{"compound": "Ag3Cu2PdSn2", "space_group": "R3m, rhombohedral", "method": "r²SCAN", "D(E) averaged from about 0.2 eV below to about 0.2 eV above E_F [states/eV per atom]": 0.276}
{"compound": "Cu", "space_group": "Im-3m, cubic", "method": "GGA-PBEsol", "D(E) averaged from about 0.2 eV below to about 0.2 eV above E_F [states/eV per atom]": 0.307, "Fermi-surface average of v_F [10⁵ m/s]": 10.85, "ΔE vs. FCC [meV/atom]": 39.66}
{"compound": "PtPdGe2", "space_group": "Pmc21, orthorhombic", "method": "GGA-PBEsol", "D(E) averaged from about 0.2 eV below to about 0.2 eV above E_F [states/eV per atom]": 0.279}
{"compound": "ordered In0.5Ga0.5P0.5Sb0.5", "space_group": "P3m1, trigonal", "system": "+1% biaxial strain in the (0001) plane", "method": "r2SCAN+D3(BJ)", "D(E) averaged from about 0.2 eV below to about 0.2 eV above E_F [states/eV per atom]": 0.127}
{"compound": "SnSi2CGe2", "space_group": "Imm2, orthorhombic", "system": "-1.2% biaxial strain in the (001) plane", "method": "GGA-PBE", "D(E) averaged from about 0.2 eV below to about 0.2 eV above E_F [states/eV per atom]": 0.230}
{"compound": "ordered Al0.5Ga0.5Bi", "space_group": "P4/mmm, tetragonal", "method": "GGA-PBEsol", "D(E) averaged from about 0.2 eV below to about 0.2 eV above E_F [states/eV per atom]": 0.554}
{"compound": "gamma-Fe", "method": "LAK", "remark": "not the ground state", "D(E) averaged from about 0.2 eV below to about 0.2 eV above E_F [states/eV per atom]": 0.747, "Fermi-surface average of v_F [10⁵ m/s]": 4.861, "near-E_F spin polarization [%]": -66.66, "max. atomic spin moment m_s [Bohr magnetons]": 3.017, "experiment": "ordered moment 0.7 μB (γ (fcc), for Fe, approximate, metastable γ-Fe at low temperature)"}
{"compound": "Ca2P", "space_group": "R-3m", "method": "r2SCAN+rVV10", "D(E) averaged from about 0.2 eV below to about 0.2 eV above E_F [states/eV per atom]": 0.500, "Fermi-surface average of v_F [10⁵ m/s]": 3.568}
{"compound": "FePtNi6", "space_group": "P4/mmm, tetragonal", "system": "+2.25% shear strain between [100] and [001]", "method": "GGA-PBE", "D(E) averaged from about 0.2 eV below to about 0.2 eV above E_F [states/eV per atom]": 1.184, "near-E_F spin polarization [%]": -65.30, "max. atomic spin moment m_s [Bohr magnetons]": 2.899}
{"compound": "CsMn2P2", "space_group": "I4/mmm, tetragonal", "system": "-2.25% biaxial strain in the (110) plane", "method": "GGA-PBE", "D(E) averaged from about 0.2 eV below to about 0.2 eV above E_F [states/eV per atom]": 0.648, "near-E_F spin polarization [%]": -66.50, "max. atomic spin moment m_s [Bohr magnetons]": 1.866, "energy relative to the unstrained structure [meV/atom]": 8.800, "average in-plane normal stress (+ tensile, − compressive) [GPa]": -2.951, "experiment": "unstrained CsMn2P2 (I4/mmm): ordered moment 2.94 μB (for Mn, 3.5 K, neutron powder diffraction)"}
{"compound": "AuBi8Sb", "space_group": "C222, orthorhombic", "method": "GGA-PBE", "D(E) averaged from about 0.2 eV below to about 0.2 eV above E_F [states/eV per atom]": 0.576}
{"compound": "WZrTiS6", "system": "free-standing 2D crystal", "method": "PBE+rVV10L", "D(E) averaged from about 0.2 eV below to about 0.2 eV above E_F [states/eV per atom]": 0.565}
{"compound": "Pt", "space_group": "Fm-3m, cubic", "method": "SCAN", "D(E) averaged from about 0.2 eV below to about 0.2 eV above E_F [states/eV per atom]": 1.620, "Fermi-surface average of v_F [10⁵ m/s]": 4.676}
{"compound": "ordered Sn0.5Si0.125Ge0.375", "space_group": "P3m1, trigonal", "system": "-1.5% biaxial strain in the (0001) plane", "method": "GGA-PBEsol", "D(E) averaged from about 0.2 eV below to about 0.2 eV above E_F [states/eV per atom]": 0.132, "energy relative to the unstrained structure [meV/atom]": 4.488, "average in-plane normal stress (+ tensile, − compressive) [GPa]": -1.645}
{"compound": "Ru2Rh", "space_group": "Cmcm", "system": "-1.6% uniaxial strain along [100]", "method": "GGA-PBEsol", "D(E) averaged from about 0.2 eV below to about 0.2 eV above E_F [states/eV per atom]": 0.849, "energy relative to the unstrained structure [meV/atom]": 5.676, "σ (uniaxial, tension positive) [GPa]": -8.535}
{"compound": "RuNbN2", "space_group": "I41/amd, tetragonal", "method": "GGA-PBEsol", "D(E) averaged from about 0.2 eV below to about 0.2 eV above E_F [states/eV per atom]": 0.630}
{"compound": "Ti3Ir3GeSi2", "space_group": "P-6", "system": "-1% biaxial strain in the (0001) plane", "method": "GGA-PBE", "D(E) averaged from about 0.2 eV below to about 0.2 eV above E_F [states/eV per atom]": 0.655}
{"compound": "Rb2ZnCoCl6", "space_group": "P-3m1", "method": "GGA-PBEsol", "D(E) averaged from about 0.2 eV below to about 0.2 eV above E_F [states/eV per atom]": 0.688, "near-E_F spin polarization [%]": -99.96, "max. atomic spin moment m_s [Bohr magnetons]": 2.439}
{"compound": "KMnP", "space_group": "P4/nmm, tetragonal", "method": "GGA-PBE", "remark": "not the ground state", "D(E) averaged from about 0.2 eV below to about 0.2 eV above E_F [states/eV per atom]": 0.745, "near-E_F spin polarization [%]": -45.39, "max. atomic spin moment m_s [Bohr magnetons]": 1.756, "experiment": "ordered moment 3.96 μB (powder, for Mn, 12 K, neutron diffraction)"}
{"compound": "Pt3SeS5", "space_group": "P3m1, trigonal", "system": "+1.5% biaxial strain in the (0001) plane", "method": "DFT-LDA", "remark": "doubtful", "D(E) averaged from about 0.2 eV below to about 0.2 eV above E_F [states/eV per atom]": 0.111}
{"compound": "Ti5C2N3", "space_group": "I4/mmm, tetragonal", "system": "+1% biaxial strain in the (110) plane, other dimensions held", "method": "GGA-PBE", "D(E) averaged from about 0.2 eV below to about 0.2 eV above E_F [states/eV per atom]": 0.345, "energy relative to the unstrained structure [meV/atom]": 4.140, "average in-plane normal stress (+ tensile, − compressive) [GPa]": 6.379}
{"compound": "MgSc2Al", "space_group": "Fm-3m, cubic", "method": "r²SCAN", "D(E) averaged from about 0.2 eV below to about 0.2 eV above E_F [states/eV per atom]": 0.612, "Fermi-surface average of v_F [10⁵ m/s]": 3.579}
{"compound": "Ga2AsSb", "space_group": "R3m", "system": "on the lattice of In2AsSb", "method": "revTPSS", "remark": "doubtful", "D(E) averaged from about 0.2 eV below to about 0.2 eV above E_F [states/eV per atom]": 0.044}
{"compound": "Hf2MoN3", "space_group": "P-3m1", "method": "DFT-LDA", "D(E) averaged from about 0.2 eV below to about 0.2 eV above E_F [states/eV per atom]": 0.445}
{"compound": "TaVSe5", "space_group": "I4mm, tetragonal", "method": "GGA-PBE", "D(E) averaged from about 0.2 eV below to about 0.2 eV above E_F [states/eV per atom]": 0.642, "near-E_F spin polarization [%]": 7.74}
{"compound": "α-MoB2", "space_group": "P6/mmm", "method": "GGA-PBEsol", "D(E) averaged from about 0.2 eV below to about 0.2 eV above E_F [states/eV per atom]": 0.485, "Fermi-surface average of v_F [10⁵ m/s]": 6.523}
{"compound": "Hf2Zr2NbN5", "space_group": "I4/mmm, tetragonal", "method": "GGA-PBEsol", "D(E) averaged from about 0.2 eV below to about 0.2 eV above E_F [states/eV per atom]": 0.307}
{"compound": "delta′-Ti2N", "space_group": "I41/amd", "system": "-3% biaxial strain in the (001) plane", "method": "DFT-LDA", "D(E) averaged from about 0.2 eV below to about 0.2 eV above E_F [states/eV per atom]": 0.355, "energy relative to the unstrained structure [meV/atom]": 39.17, "average in-plane normal stress (+ tensile, − compressive) [GPa]": -18.63}
{"compound": "Cd3Al", "space_group": "I4/mmm, tetragonal", "system": "at 8 GPa", "method": "GGA-PBE", "D(E) averaged from about 0.2 eV below to about 0.2 eV above E_F [states/eV per atom]": 0.340, "Fermi-surface average of v_F [10⁵ m/s]": 13.57}
{"compound": "ordered Hf0.5Ti0.5CrN2", "space_group": "P2/m, monoclinic", "method": "r²SCAN", "remark": "doubtful", "D(E) averaged from about 0.2 eV below to about 0.2 eV above E_F [states/eV per atom]": 0.223, "near-E_F spin polarization [%]": -76.23, "max. atomic spin moment m_s [Bohr magnetons]": 2.520}
{"compound": "LaNbS4", "space_group": "I-4m2, tetragonal", "method": "GGA-PBEsol", "D(E) averaged from about 0.2 eV below to about 0.2 eV above E_F [states/eV per atom]": 0.130}
{"compound": "Nb4CN3", "space_group": "Pm-3m, cubic", "method": "GGA-PBE", "D(E) averaged from about 0.2 eV below to about 0.2 eV above E_F [states/eV per atom]": 0.477, "Hill shear modulus [GPa]": 151.8, "Hill Young's modulus E_H [GPa]": 391.1, "stiffness matrix element C11 [GPa]": 629.5, "stiffness matrix element C12 [GPa]": 147.7, "stiffness matrix element C44 [GPa]": 110.4}